DFT results

compound, space group, case, theory, calculated smallest direct gap [eV], experiment
Sb4S3Se3, -, "two-dimensional crystal, in-plane εxx = εyy = -1%", DFT-PBEsol, 1.123, -
MgZnO2, P-4m2, +1.8% shear deformation between [100] and [001], AM05, 1.979, "MgZnO2 (alloy, P63mc): band gap = 4.5 eV (film)"
Hf2SnSiO8, I-4m2, +3% biaxial strain parallel to (100), r²SCAN+D3(BJ)-ATM, 3.715, -
CsAg3O2, P-3m1, -, revPBE, 1.498, -
AuScO2, P63/mmc, +3% biaxial strain parallel to (0001), GLLB-SC, 3.960, -
Pb2ZrTiO6, P4mm, -, DFT-r2SCAN, 2.408, -
InGaPAs, R3m, using the InAlPAs cell parameters, DFT (LDA), 0.293, -
Ga2AlN3, Immm, -, HSE06@PBE, 2.636, "Ga2AlN3 (alloy, P63mc): band gap = 4.09 eV (film, photoluminescence peak)"
YScAlN3, P3m1, -, B3LYP, 3.037, -
zinc-blende GaN, F-43m, -1.2% biaxial strain in the (001) plane, DFT-PBE, 1.810, "unstrained GaN (zincblende, F-43m): band gap = 3.3 eV (extrapolated to 0 K)"
Al4SbPAs2, Pm, +1.5% uniaxial strain parallel to [001], PBEsol+D3(BJ), 0.578, -
Na2TaNbO6, C2/c, -, DFT-PBE, 3.924, -
MgSn3O4, P4mm, -, DFT-HSE06, 2.467, -
wurtzite CuCl, -, -, GW (G0W0 from PBE), 1.282, "CuCl (zincblende, F-43m): band gap = 3.43 eV (4.2 K, direct)"
Sn3GeO8, C2/m, +3% biaxial strain parallel to (010), DFT (LDA), 0.453, -
Lu2InGaO6, P-6m2, -, HSE06@PBE, 4.310, -
In2AlAs3, Pm, -, DFT-r2SCAN, 0.756, -
CsAlO2, Fd-3m, -, DFT-PBE, 4.508, -
Sr3Zr2SnO9, P4/mmm, using the Sr3Ti2SnO9 cell parameters, DFT-HSE06, 5.500, -
YSc2GaN4, P4/mmm, -, mBJ, 1.256, -
Cs4CdPb3Br12, Im-3m, +2.4% biaxial strain in the (001) plane, HSE06@PBE, 3.019, -
TiGeSi2O8, Immm, "+2% biaxial strain parallel to (100), zero out-of-plane strain", DFT-r2SCAN, 2.122, -
Cu2GaAlO4, P-3m1, -, SCAN, 2.632, -
Zr3SnO8, R-3, -, HSE06@PBE, 5.471, -